First-principles data

Formula  Space group  System  Functional  Remark  Calculated band gap [eV]  measured
HfSSe  R3m  nanosheet, 4 layers  PBE0@PBE  -  1.57  -
Ga₅InP₅As  P1  -  r2SCAN  -  0.77  -
PtPdGe₂  Pmc2₁  -  AM05  -  0.00  -
Na₂LiN₃C₃O₃  Cm  -  PBEsol  -  4.45  -
ordered Cd₀.₇₅Hg₀.₂₅S₀.₅Se₀.₅  Cm  (010) slab, 10.8 Å film  PBE  -  1.16  -
Pd3In  -  (100) film, about 8 Å thick ({110} on the underlying tetragonal axes), with Mg for the outermost In  PBEsol  -  0.00  -
LaYO₃  P3m1  (11-20) slab, 7.6 Å film  WC  -  3.36  -
BiCrS2Br2  Pmm2  sheet, 1 layer  vdW-DF2  -  0.00  -
Fe4Co  C2/m  (100) surface, 10.4 Å film  PBEsol  doubtful  0.00  -
Pb3ZrTi2O9  Pm  -  rSCAN  -  2.38  -
3R-MoSSe  -  nanosheet, 1 layer  HSE06@PBE  -  2.26  MoSSe (P3m1): optical gap = 1.68 eV (film, 1 layer, photoluminescence)
ordered GaP₀.₅As₀.₅  P3m1  (11-20) slab, 3.9 Å film  PBEsol  -  1.82  bulk GaP0.5As0.5 (alloy, F-43m): band gap = 2.05 eV
2H-WTe2  P63/mmc  sheet, 2 layers  PBE  -  1.02  WTe2 (1T' monolayer, Pmn21): band gap = 0.06 eV (monolayer, film, ARPES)
Hf₃W₃Sb₂  R32  -  AM05  -  0.00  -
ordered SnPtS₃.₅Se₀.₅  Cm  nanosheet, 1 layer  r2SCAN+D3(BJ)  -  1.86  -
ordered ScAs₀.₅P₀.₅  P4/mmm  -  HSEsol  -  0.00  -